First-principles data

[DFT (PBE)] NbW2Mo [P2/m, #10], +1% biaxial strain in the (001) plane: computed band-gap energy = 0.00 eV
[DFT (PBE)] Li2CdPb [Fm-3m, #225]: average volume per atom = 19.9 Å^3/atom [experiment: volume = 18.71 Å³/atom (diffraction)]
[PET-OMAD-S (machine-learned potential)] Cd3MgSe3Te [P3m1, #156]: Voigt–Reuss–Hill shear modulus = 13.70 GPa, E_Hill = 37.41 GPa, C11 = 65.53 GPa, C12 = 39.64 GPa, C13 = 32.70 GPa, C33 = 76.37 GPa
[DFT-LDA] Al3AsSb2 [I-4m2, #119]: computed band-gap energy = 0.84 eV
[DFT (PBE)] cubic GeS [Fm-3m, #225]: theoretical density = 4.331 g/cm³, mean distance to the closest neighbouring atom = 2.718 Å, lattice constant a = 5.435 Å, average distance from the S site to its 6 nearest neighbors = 2.718 Å [experiment: GeS (amorphous): density = 3.31 g/cm³ (freshly precipitated powder)]
[SevenNet-l3i5 (machine-learned potential)] Al4PAs3 [Pmm2]: ΘD (elastic) = 371.0 K
[r2SCAN meta-GGA] C [Fd-3m], -0.5% biaxial strain in the (001) plane: εs = 5.8 [experiment: unstrained C (diamond, Fd-3m): static permittivity = 5.7 (CVD)]
[PET-OMat-S (machine-learned potential)] Hf2Si3C5 [R3m]: average volume per atom = 12.8 Å^3/atom
[revTPSS] Fe3NiP4 [Pm, #6], +3% uniaxial strain along [100], other dimensions held: computed band-gap energy = 0.00 eV
[SevenNet-l3i5 (machine-learned potential)] Hf8C5 [R-3m, #166]: bulk modulus B = 166 GPa
[PET-OMat-S (machine-learned potential)] Ta3VO10 [Amm2, #38]: average volume per atom = 16.9 Å^3/atom
[DFT (PBE)] Sc2InAlGaN5 [Cm, #8], -1.5% biaxial strain in the (001) plane: first-shell Ga bond distance (max.) = 2.103 Å, out-of-plane strain normal to (001) = 1.504 %
[HSE06@PBE] Na4Au2SbAs [Amm2, #38]: computed band-gap energy = 0.76 eV
[WC] Hf2ZrTiO8 [P2/m, #10], +1.5% uniaxial strain along [001]: directionally averaged hole effective mass (harmonic mean) = 2.011 m₀
[DFT (PBEsol)] Pt2Ge [P63/mmc, #194], on the lattice of Co2Ge: N(E) within ~0.2 eV of EF = 0.398 states/eV per atom
[DFT (PBE)] In4S5Se [C2], +1.6% biaxial strain in the (010) plane (remark: doubtful: the gap is so narrow that the bands may be crossed or inverted): computed band-gap energy = 0.07 eV
[DFT (PBE)] A15 Nb3Ge [Pm-3n]: N(E) within ~0.2 eV of EF = 1.426 states/eV per atom
[HSE06 hybrid DFT] Hf2GeTiO8 [Pmm2, #25]: computed min. direct gap = 2.873 eV
[DFT (PBEsol)] In3BAs4 [Cm, #8]: average volume per atom = 24.0 Å^3/atom
[DFT (PBEsol)] TiNiSi2 [P4/mmm], -1% biaxial strain in the (001) plane: N(E) within ~0.2 eV of EF = 0.489 states/eV per atom, Fermi-surface average of vF = 4.239 10⁵ m/s, elastic strain energy = 2.795 meV atom⁻¹, average in-plane stress (σxx + σyy)/2 (tensile > 0) = -3.021 GPa
[CHGNet 0.3.0 (machine-learned potential)] Sr2NiWO6 [P4/mcc, #124] (remark: not the ground state): total energy with respect to the I4/m-ordered phase = 68.48 meV atom⁻¹
[DFT (PBE)] ordered Sn0.5Ge0.5 [Fmmm, #69]: average volume per atom = 24.1 Å^3/atom
[DFT (PBEsol)] Pd3Ag3Sn2 [Pmm2, #25], -0.8% biaxial strain in the (100) plane: N(E) within ~0.2 eV of EF = 0.397 states/eV per atom, elastic strain energy = 1.171 meV atom⁻¹, average in-plane stress (σxx + σyy)/2 (tensile > 0) = -1.509 GPa
[DFT-LDA] Mo3VS4Se4 [P3m1, #156]: magnetic moment = 0.03 μB per atom